r²SCAN predicts that NbAl₁₂ (space group Im3̄, No. 204) has a ΔE_f of -0.06 eV atom⁻¹.
r²SCAN predicts that GaAl3O6 (space group R3) has a magnetic moment of 0.00 μB/atom.
HSE predicts that KSrSb (space group P4/nmm) has a computed band gap E_g of 1.87 eV.
r²SCAN gives MoFe₂Ga₄(110) (space group I4/mmm, No. 139) a surface energy per unit area of 1.50 J m⁻².
r²SCAN gives RuCu (space group P2/m) (no spin) a cell volume per atom of 12.6 Å^3/atom.
r²SCAN+U+rVV10 gives Hg2MnF6 (space group P-1) a computed minimum direct band gap of 2.01 eV.
r²SCAN gives MgFe₂RuO₆ (space group R3, No. 146) a magnetic moment of 0.20 μB/atom.
As measured, NaNiO2 (C2/m) has a volume of 9.98 Å³/atom (diffraction). r²SCAN+U gives O'3-NaNiO2 (space group C2/m) a cell volume per atom of 9.8 Å^3/atom.
r²SCAN gives ordered Ta₀.₂₅Nb₀.₇₅BeB(110) (space group Pmm2, No. 25) a surface energy per unit area of 3.65 J m⁻².
r²SCAN predicts that Pd₆S (space group P3̄1c, No. 163) has an elastic shear modulus of 32 GPa and a Young's modulus of 89 GPa.
r²SCAN+U gives TiRuO₃ (space group R3c, No. 161) a computed band gap E_g of 0.77 eV.
r²SCAN+U gives CuFeRh₂O₅ (space group P6₃/mmc, No. 194) a K_0 of 204 GPa.
r²SCAN predicts that Mn₃Hg (space group P4̄m2, No. 115) has a K_0 of 81 GPa.
r²SCAN+rVV10 gives Cu₃SnO₅ (space group P2₁/c, No. 14) a cell volume per atom of 11.0 Å^3/atom.
r²SCAN gives KFeS₂ (space group C2/c, No. 15) a magnetic moment of 0.00 μB/atom.
r²SCAN predicts that Ag₂OF (space group Cmcm, No. 63) has a theoretical density of 7.26 g cm⁻³, a formation energy with respect to competing phases of 14 meV/atom and a cohesive energy of 3.01 eV atom⁻¹.